According to DFT-HSE06, the (010) surface of Ca6Pd5Ag (Cmmm) (22.3 Å film) has a work function of 2.88 eV.
According to DFT-r2SCAN, a neutral vacant O site (site 2 of 4) in IrO<sub>8</sub>V<sub>2</sub>W (#44) (36-atom simulation cell) has a density of states within about 0.4 eV of the Fermi level of 0.242 states/eV per atom, a spin polarisation near the Fermi level of 83.51 %, a net spin moment of the cell of 8.998 μB and a largest spin moment on one atom of 1.451 μB.
At the M06-SX level, a Bi atom occupying a Sn lattice site (6-fold site) in Sn<sub>2</sub>SrTe<sub>3</sub> (#26) (1 of 8 replaced) (remark: doubtful: a hybrid seldom loses a moment, so this one has probably kept a false state from its start) shows a calculated widest gap near the Fermi level of 0.717 eV, a calculated gap between filled and empty levels of 0.000 eV, a net spin moment of the cell of 0.000 μB and a largest spin moment on one atom of 0.000 μB.
At the r2SCAN+D4 level, SiTeS (C2) shows a calculated band gap of 1.30 eV.
At the optB86b-vdW level, the (100) Fe<sub>2</sub>NiW surface (#119) (5.4 Å slab) shows a magnetic moment of 0.92 μB per atom.
According to DFT-r2SCAN, Ga substituting for Ge (next to 6 Pd and 3 Pt) in PdPtGe (P31m) (1 in 9) has a lattice constant a of 6.589 Å, a lattice constant c of 3.676 Å, a mean distance from the doped site to its 9 nearest neighbours of 2.639 Å and a change in volume per atom of -0.103 %.
At the WC level, the (110) AuFeSb<sub>4</sub> surface (#10) (12.5 Å slab) shows a calculated band gap of 0.00 eV.
According to SOGGA11, AgCl<sub>8</sub>Cu (#5) has a density of states within about 0.4 eV of the Fermi level of 0.457 states/eV per atom.
At the DFT-HSE06 level, Ca<sub>2</sub>MgSTe<sub>2</sub> (#71) shows a mean distance from Te to its 6 nearest neighbours of 3.084 Å.
According to DFT-PBEsol, ordered HfSi<sub>0.25</sub>Ge<sub>0.75</sub> (#221) has a longitudinal speed of sound in a polycrystal of 4.260 km/s, a transverse speed of sound in a polycrystal of 2.105 km/s and an elastic Debye temperature of 262.4 K.
At the DFT-r2SCAN level, a neutral Al-on-Cu antisite defect in Al<sub>4</sub>CuNi<sub>2</sub>Pt (#47) (32-atom simulation cell) shows a density of states within about 0.4 eV of the Fermi level of 0.279 states/eV per atom.
According to r2SCAN+rVV10, a neutral vacant Te site (site 5 of 8) in BiSb<sub>3</sub>Sn<sub>2</sub>Te<sub>8</sub> (#8) (42-atom simulation cell) has a mean outward shift of the defect site's first shell of neighbours of -0.116 Å and a largest shift of a host atom of 0.228 Å.
According to DFT-r2SCAN, θ-Al2O3 (C2/m) has a volume of 9.4 Å³ per atom. When it is measured, the volume is 9.37 Å³/atom (diffraction).
At the SCAN level, a Cd atom occupying an In lattice site in InOY<sub>3</sub> (#221) (1 of 8 replaced) (remark: doubtful: it includes the strain energy of another functional's geometry) shows a substitution energy of 0.37 eV.
According to SG4, Sb substituting for Au in Nb3Au2 (I4/mmm) (1 in 10) has a density of states within about 0.4 eV of the Fermi level of 0.600 states/eV per atom.
According to CHGNet 0.3.0+D3(BJ) (machine-learned potential), a freestanding sheet of F<sub>2</sub>O<sub>2</sub>U (#166) (2-layer-thick film) has a cleavage energy of 0.13 J/m².
At the DFT-r2SCAN level, AsP<sub>3</sub>Rh<sub>4</sub>Ti<sub>4</sub> (#215) shows an electron effective mass of 0.60 electron masses.
According to HSE12, the (010) surface of SrCuInSe3 (P21/m) (8.1 Å film) has an electron affinity of 3.38 eV.
According to DFT-r2SCAN, a Sb atom occupying a Se lattice site in ordered HgSe<sub>0.25</sub>Te<sub>0.75</sub> (#115) (1 of 4 replaced) (remark: doubtful) has a net spin moment of the cell of 0.492 μB and a largest spin moment on one atom of 0.055 μB.
At the r2SCAN-L level, a neutral native Sn interstitial in Ag<sub>5</sub>PdSn<sub>2</sub> (#156) (32-atom supercell, elemental reference states) (remark: doubtful: it includes the strain energy of another functional's geometry) shows a formation energy of 3.36 eV.
At the r2SCAN+rVV10 level, an Ag atom occupying an Al lattice site in rhombohedral AlBiO<sub>3</sub> (1 of 8 replaced) shows a net spin moment of the cell of 2 μB and a largest spin moment on one atom of 0.821 μB.
At the DFT-PBEsol level, the (100) B<sub>2</sub>CRh<sub>2</sub>Y surface (#139) (7.5 Å slab) shows a density of states within about 0.2 eV of the Fermi level of 0.346 states/eV per atom.
According to DFT-r2SCAN, a (001) film of Ti3Ni (about 8 Å thick, with Pt for the outermost Ni) has a magnetic moment of 0.34 μB per atom.
According to DFT-HSE06, the (010) surface of NbCo (Pnma) (5.9 Å film) (remark: doubtful: it includes the strain energy of another functional's geometry) has a surface energy of 2.81 J/m².